First-principles data

We ran LDA on Mo2SeTe3 in P3m1 (+2% uniaxial strain along [11-20]) and found that its lowest optical phonon at the zone centre (negative if imaginary) is 25.65 cm⁻¹.
When ordered Hf0.75Zr0.25O2 in P-42m is calculated with PBEsol, the lowest optical phonon at the zone centre (negative if imaginary) is 79.67 cm⁻¹, the mean electronic relative permittivity is 5.284, the long-wavelength refractive index (mean over directions) is 2.299 and the birefringence (extraordinary less ordinary index) is -0.115.
When Ba2SrSO6 in Fm-3m is calculated with PBEsol, the lowest optical phonon at the zone centre (negative if imaginary) is 113.6 cm⁻¹, the mean electronic relative permittivity is 4.194, the long-wavelength refractive index (mean over directions) is 2.048 and the birefringence (extraordinary less ordinary index) is 0.000.
We ran SevenNet-l3i5 (machine-learned potential) on Ca2TiMoO6 in Fm-3m and found that its lowest optical phonon at the zone centre (negative if imaginary) is -215.9 cm⁻¹.
We ran PBEsol on InPS4 in I-4 ((100) biaxial strain, ε∥ = +1.5%, ε⊥ = 0) and found that its lowest optical phonon at the zone centre (negative if imaginary) is 75.45 cm⁻¹, its mean electronic relative permittivity is 5.796 and its long-wavelength refractive index (mean over directions) is 2.408. As measured, unstrained InPS4 (I-4) has a refractive index of 2.3963 (at 546 nm, in the basal plane).
When Ge2Si in C2/m ((001) biaxial strain, ε∥ = +1%, ε⊥ = 0) is calculated with PBE, the lowest optical phonon at the zone centre (negative if imaginary) is 87.04 cm⁻¹.
We ran SevenNet-l3i5+D3(BJ) (machine-learned potential) on Ga4TeSe2S in P3m1 and found that its lowest optical phonon at the zone centre (negative if imaginary) is 14.66 cm⁻¹.
We ran MACE-MPA-0 (machine-learned potential) on RuCo6Ni in Pm and found that its lowest optical phonon at the zone centre (negative if imaginary) is 88.49 cm⁻¹.
We ran PBE on GaAl4P5 in I-4m2 (+0.5% biaxial strain in the (001) plane) and found that its lowest optical phonon at the zone centre (negative if imaginary) is 89.85 cm⁻¹, its mean electronic relative permittivity is 8.627 and its long-wavelength refractive index (mean over directions) is 2.937.
When TiSiC2 in P-6m2 is calculated with rev-vdW-DF2, the lowest optical phonon at the zone centre (negative if imaginary) is -281.4 cm⁻¹.
When a free-standing 2D crystal of InGaSSe (ε_biax = -1.5% in plane) is calculated with PBE, the lowest optical phonon at the zone centre (negative if imaginary) is 50.87 cm⁻¹.
We ran PBE+D3(BJ) on VS2 in P-3m1 and found that its lowest optical phonon at the zone centre (negative if imaginary) is 257.5 cm⁻¹.
We ran PBE+D3(BJ) on 1T-HfS2 in P-3m1 (+1.5% shear strain between [1-100] and [0001]) and found that its lowest optical phonon at the zone centre (negative if imaginary) is 151.1 cm⁻¹, its mean electronic relative permittivity is 9.037 and its long-wavelength refractive index (mean over directions) is 3.006. Experimentally, unstrained HfS2 (P-3m1) has an electronic permittivity of 6.2 (in the basal plane) and a refractive index of 2.49.
We ran PBEsol on ordered AlAs0.5Sb0.5 in P-4m2 (lattice fixed to that of Al2PSb) and found that its lowest optical phonon at the zone centre (negative if imaginary) is 62.67 cm⁻¹.
We ran MACE-MPA-0 (machine-learned potential) on Fe3Mn in Pm-3m and found that its lowest optical phonon at the zone centre (negative if imaginary) is 131.2 cm⁻¹.
We ran SevenNet-l3i5 (machine-learned potential) on PrLuAgZn in P4mm and found that its lowest optical phonon at the zone centre (negative if imaginary) is 61.18 cm⁻¹.
When SnZnO2 in P3m1 is calculated with MACE-MPA-0+D3(BJ) (machine-learned potential), the lowest optical phonon at the zone centre (negative if imaginary) is -32.05 cm⁻¹.
We ran PBE+D3(BJ) on In2GaAlSb4 in R3m and found that its lowest optical phonon at the zone centre (negative if imaginary) is 27.97 cm⁻¹.
We ran PET-MAD-S 1.6 (machine-learned potential) on ordered Si0.625Ge0.375 in P-43m (under 2 GPa) and found that its lowest optical phonon at the zone centre (negative if imaginary) is 108.8 cm⁻¹.
When Cs3KAg2Sb2 in Pm is calculated with PET-OMat-S (machine-learned potential), the lowest optical phonon at the zone centre (negative if imaginary) is 33.77 cm⁻¹.
We ran PBE on defect chalcopyrite HgIn2Se4 ((001) biaxial strain, ε∥ = +1.5%, ε⊥ = 0) and found that its lowest optical phonon at the zone centre (negative if imaginary) is 42.10 cm⁻¹.
When HgBe3S4 in Pm (under 4.5 GPa) is calculated with PBEsol, the lowest optical phonon at the zone centre (negative if imaginary) is 37.40 cm⁻¹, the mean electronic relative permittivity is 6.594 and the long-wavelength refractive index (mean over directions) is 2.568.
We ran PBE on PbTe in P63/mmc (-4.5% biaxial strain in the (0001) plane) and found that its lowest optical phonon at the zone centre (negative if imaginary) is -29.69 cm⁻¹.
When Rb2NaFeF6 in Fm-3m is calculated with PBE, the lowest optical phonon at the zone centre (negative if imaginary) is 66.87 cm⁻¹.
When InGa2Sb3 in P3m1 is calculated with PBEsol, the lowest optical phonon at the zone centre (negative if imaginary) is 31.14 cm⁻¹.
When Mg3Sb2 in P-3m1 (uniaxial [0001] strain of +0.8%) is calculated with PET-OMat-S (machine-learned potential), the lowest optical phonon at the zone centre (negative if imaginary) is 71.09 cm⁻¹.
When WC-type NbN in P-6m2 is calculated with optB88-vdW, the lowest optical phonon at the zone centre (negative if imaginary) is 494.2 cm⁻¹.
We ran MACE-MPA-0 (machine-learned potential) on Cd3Zn3S5Se in P3m1 and found that its lowest optical phonon at the zone centre (negative if imaginary) is 25.98 cm⁻¹.
We ran PBEsol on cinnabar-type HgTe and found that its lowest optical phonon at the zone centre (negative if imaginary) is 26.19 cm⁻¹.
We ran SevenNet-l3i5 (machine-learned potential) on InAl2Sb3 in P3m1 (uniaxial [0001] strain of +1%) and found that its lowest optical phonon at the zone centre (negative if imaginary) is 32.33 cm⁻¹.
When Ba2SrZr3O9 in P-3m1 is calculated with MACE-MPA-0 (machine-learned potential), the lowest optical phonon at the zone centre (negative if imaginary) is -107.2 cm⁻¹.
When NaMgAs in P4/nmm (+2.4% biaxial strain in the (001) plane, other dimensions held) is calculated with PBE+D3(BJ), the lowest optical phonon at the zone centre (negative if imaginary) is 86.50 cm⁻¹.